First-principles data

* ordered Cd0.5Hg0.25Zn0.25Te (P3m1), ordered P3m1 structure with 10% unlike-atom pairs: LAK (remark: doubtful: it includes the strain energy of another functional's geometry) relative energy taking the P3m1 atomic ordering with 20% unlike-species pairs as zero -0.424 meV/atom
* MoZrSe8 (P422): LDA cell volume per atom 21.8 Å³/atom
* Ir, at a pressure of 20 GPa: r2SCAN density of states N(E) averaged over approximately EF ± 0.2 eV 0.824 states/eV per atom, mean magnitude of the group velocity on the Fermi surface 8.579 10⁵ m/s, m.p. 3189 K [expt.: Ir (Fm-3m) at ambient pressure: melting point = 2720 K (IPTS-68 scale)]
* AlPtCo2 (Pmmm): PBE density of states N(E) averaged over approximately EF ± 0.2 eV 1.175 states/eV per atom, mean magnitude of the group velocity on the Fermi surface 2.300 10⁵ m/s, degree of spin polarisation around EF -66.31 %, largest local spin magnetic moment μ_spin 1.205 Bohr magnetons
* Ga (Im-3m): PET-OMat-S (machine-learned potential) cell volume per atom 19.3 Å³/atom [expt.: Ga (Cmcm): volume = 18.68 Å³/atom (257 K, diffraction)]
* Ga3N2As (P3m1), -1% biaxial strain in the (0001) plane: r2SCAN cell parameter a 3.405 angstrom, unit-cell parameter c 8.695 angstrom, volumetric mass density 5.938 g cm⁻³, average nearest-neighbor distance 2.027 angstrom, minimum first-shell coordination distance d_min of N 1.945 angstrom, maximum first-shell N–neighbour separation r_max 2.047 angstrom
* TiO2 (Fd-3m), at a pressure of 4.5 GPa: PBE (remark: without LO-TO splitting) maximum zone-center phonon frequency (no LO-TO splitting) 1036 cm^-1 [expt.: TiO2 (rutile, P42/mnm) at ambient pressure: highest zone-centre phonon = 826 cm⁻¹ (Raman-active B2g mode)]
* ordered In0.25Ga0.5Sc0.25N (P-42m), uniaxially strained by +2% along [100]: vdW-DF-cx calculated band gap 1.68 eV
* CsCl-type NiTi: PBE calculated band gap 0.00 eV [expt.: band gap = 0 eV (austenite, metallic, no gap)]
* GeHf2N4 (P2_1/m): PET-OMat-S (machine-learned potential) cell volume per atom 14.9 Å³/atom
* Ti3VO8 (C222): PBE magnetization M 0.08 μ_B/atom
* ordered PbS0.4Se0.6 (R-3m): PET-OMat-S (machine-learned potential) cell volume per atom 28.8 Å³/atom
* ZrTi2Si2 (I4/mmm): MACE-MPA-0 (machine-learned potential) wavenumber of the lowest-lying optical phonon at the Brillouin zone centre (negative if imaginary) 122.4 cm^-1
* ordered Mg0.25Cd0.25Zn0.5O (P3m1), ordered P3m1 structure with 40% unlike-atom pairs: PBEsol calculated band gap 0.39 eV
* GaS (P-6m2), (0001) biaxial strain, ε = -1.5%: PBE+D3(BJ) cell volume per atom 20.9 Å³/atom [expt.: unstrained GaS (P63/mmc): volume = 21.57 Å³/atom (diffraction)]
* AlB3N4 (Pmm2), at a pressure of 8 GPa: GFN1-xTB (tight binding) (remark: doubtful) directionally averaged hole effective mass (harmonic mean) 1.327 m_0